Computed values

Within HSE06@PBE, strontium fluoride (SrF2) (space group #62) is found to have a theoretical band gap of 9.53 eV.
Within DFT (PBEsol), CuPt-type Ga2AsSb (biaxially strained by -2.25% in the (0001) plane, cell otherwise fixed) is found to have a theoretical band gap of 0.00 eV. Experiment gives unstrained GaAs0.5Sb0.5 (alloy, F-43m) a band gap of 0.81 eV.
Within DFT (PBE), Al2PSb (space group #156) (in the unit cell of Al2AsSb) (remark: doubtful: the gap is so narrow that the bands may be crossed or inverted) is found to have a theoretical band gap of 0.08 eV.
Within r2SCAN+D3(BJ), MoReS2Se2 (space group P-6m2) (+1% uniaxial strain along [1-100]) is found to have a theoretical band gap of 0.00 eV.
Ge9Si7 (space group #8) was studied in HSE03, where its theoretical band gap equals 0.90 eV.
ZrNbN2 (space group P4/mmm) (+3.6% biaxial strain in the (001) plane) was studied in PW91, where its theoretical band gap equals 0.00 eV.
InGaP2 (space group #8) (ε_[100] = -0.75%, uniaxial) was studied in r2SCAN+D4, where its theoretical band gap equals 1.19 eV. Measurements on InGaP2 (phase not stated) find a band gap of 1.83 eV (p-type).
Within PBE0@PBE, antifluorite K2O (space group Fm-3m) (+0.8% uniaxial strain along [111]) is found to have a theoretical band gap of 4.07 eV.
Y2ScAlN4 (space group #10) (P = 4 GPa) was studied in DFT (PBEsol) (remark: doubtful: the gap is so narrow that the bands may be crossed or inverted), where its theoretical band gap equals 0.10 eV.
Within HSE06@PBE, Ca2HfZrO6 (space group P4/mmm) (on the lattice of Sr2HfZrO6) is found to have a theoretical band gap of 5.30 eV.
A two-dimensional (2D) nanosheet of Y2Te2Se was studied in HSE06 hybrid DFT, where its theoretical band gap equals 1.41 eV.
Within HSE06 hybrid DFT, SnGe6Si (space group P3m1) (+3% uniaxial strain along [0001], other dimensions held) is found to have a theoretical band gap of 0.00 eV.
Within DFT-LDA, Zn4GeSi3N8 (space group #81) is found to have a theoretical band gap of 3.15 eV.
Within DFT (PBE), MgZnBi4O12 (space group Pm) (-0.8% biaxial strain in the (001) plane) (remark: doubtful: the gap is so narrow that the bands may be crossed or inverted) is found to have a theoretical band gap of 0.08 eV.
ZrVSi4 (space group #13) (in the unit cell of ZrTiSi4) was studied in AM05, where its theoretical band gap equals 0.00 eV.
Within PBE0@PBE, monoclinic hafnium oxide (space group #14) (+4.5% biaxial strain parallel to (001)) is found to have a theoretical band gap of 6.50 eV. In experiments on unstrained HfO2 (monoclinic, P21/c), the band gap is 5.7 eV.
CdMg3S2Se2 (space group #156) (P = 8 GPa) was studied in DFT (PBE), where its theoretical band gap equals 1.97 eV.
Within r2SCAN meta-GGA, Y3Si6N11 (space group #100) (biaxially strained by +3% in the (001) plane, cell otherwise fixed) is found to have a theoretical band gap of 3.36 eV.
W3SnSe6Te2 (space group #187) was studied in rev-vdW-DF2, where its theoretical band gap equals 0.00 eV.
Within DFT (PBEsol), ScGa2In3N6 (space group Cm) is found to have a theoretical band gap of 0.82 eV.
rock-salt hafnium nitride (-1.5% biaxial strain parallel to (001)) was studied in SCAN, where its theoretical band gap equals 0.00 eV. Measurements on unstrained HfN (Fm-3m) find a band gap of 0 eV (a metal, no gap).
lanthanum tantalate (LaTaO4) (space group #13) (ε_[001] = -0.5%, uniaxial) was studied in DFT (PBEsol), where its theoretical band gap equals 3.90 eV.
Within DFT-LDA, SnSi3C4 (space group P3m1) is found to have a theoretical band gap of 1.03 eV.
InBr (space group Cmcm) (on the lattice of InI) was studied in HSE06@PBE, where its theoretical band gap equals 2.24 eV. In the lab, unstrained InBr (Cmcm) shows a band gap of 2.13 eV (single crystal, 2 K, wavelength-modulated absorption).